First-principles data

Task: estimate the r²SCAN+rVV10 result for In₂Ga₃NAs₄ [No. 160] ((0001) plane strained biaxially by +3%).
Answer: mean atomic volume 23.0 A^3/atom

Task: estimate the r²SCAN result for NaKInGaF6 [F-43m].
Answer: mean atomic volume 14.3 A^3/atom

Task: estimate the PET-MAD-S 1.6 (machine-learned potential) result for hexagonal ZrO (-0.8% axial strain in the [11̄00] direction).
Answer: mean atomic volume 12.9 A^3/atom
Measurements on unstrained ZrO (Fm-3m) find a volume of 12.33 Å³/atom (diffraction).

Q: What does r²SCAN give for PtGeSi [No. 44]?
A: The mean atomic volume is 16.2 A^3/atom.

Task: estimate the LDA result for 1T-TiS2 [P-3m1] (-2% uniaxial strain along [11-20]).
Answer: mean atomic volume 17.1 A^3/atom
In the lab, unstrained TiS2 (P-3m1) shows a volume of 19.14 Å³/atom (diffraction).

Q: What does PBEsol give for TiW [No. 11]?
A: The mean atomic volume is 15.7 A^3/atom.

Q: What does r²SCAN+D3(BJ) give for InNbO₄ [No. 63]?
A: The mean atomic volume is 14.6 A^3/atom.
In experiments on InNbO4 (P2/c), the volume is 11.96 Å³/atom (diffraction).

Q: What does mBEEF give for SrCaCd [P4/nmm]?
A: The mean atomic volume is 38.6 A^3/atom.

Q: What does PET-OMAD-S (machine-learned potential) give for ordered Cd₀.₂Zn₀.₈S₀.₆Te₀.₄ [No. 160] ((112̄0) plane strained biaxially by -0.75%)?
A: The mean atomic volume is 23.5 A^3/atom.

Task: estimate the rVV10 result for Cu₂MoBr₆ [No. 148].
Answer: mean atomic volume 26.1 A^3/atom

Task: estimate the r²SCAN result for HfZrCdAg [No. 99].
Answer: mean atomic volume 20.8 A^3/atom

Task: estimate the r²SCAN result for Nb₆Cr [No. 12] (+1% axial strain in the [100] direction).
Answer: mean atomic volume 17.1 A^3/atom

Task: estimate the r²SCAN result for Hf₂ZnCu [No. 123].
Answer: mean atomic volume 17.2 A^3/atom

Task: estimate the PBEsol result for ordered Mg₀.₂Hg₀.₈Se₀.₄Te₀.₆ [No. 160].
Answer: mean atomic volume 32.0 A^3/atom

Q: What does r²SCAN give for Hf3ZrCN3 [Pm-3m] (-0.8% biaxial strain in the (110) plane)?
A: The mean atomic volume is 11.8 A^3/atom.

Q: What does HSE06 give for Al₃BN₂P₂ [No. 8]?
A: The mean atomic volume is 13.0 A^3/atom.

Task: estimate the HSE06 result for Pd₃Sn₂S₂ [No. 166].
Answer: mean atomic volume 19.4 A^3/atom

Q: What does PET-OMat-S (machine-learned potential) give for ordered Ca₀.₂₅Sr₀.₇₅S [No. 123]?
A: The mean atomic volume is 26.8 A^3/atom.

Task: estimate the r²SCAN+SOC result for Tl₂PdHgI₆ [No. 12].
Answer: mean atomic volume 40.6 A^3/atom

Q: What does rev-vdW-DF2 give for ZrPb [No. 63]?
A: The mean atomic volume is 24.7 A^3/atom.

Q: What does HSE06 give for SrTiSb [No. 139] (remark: doubtful: a missing or small moment may come from starting with too little spin, or none)?
A: The mean atomic volume is 27.6 A^3/atom.

Q: What does r²SCAN give for MnSiO₃ [No. 148] ((0001) plane strained biaxially by +0.8%)?
A: The mean atomic volume is 9.5 A^3/atom.
When unstrained MnSiO3 (P-1) is measured, the volume is 11.60 Å³/atom (diffraction).

Task: estimate the LDA result for Al₃NAs₂ [No. 156].
Answer: mean atomic volume 17.9 A^3/atom

Q: What does r²SCAN give for ordered FrBa₀.₅Sr₀.₅F₃ [No. 225] ((111) plane strained biaxially by -2%) (remark: doubtful: the cell may not be fully relaxed)?
A: The mean atomic volume is 23.6 A^3/atom.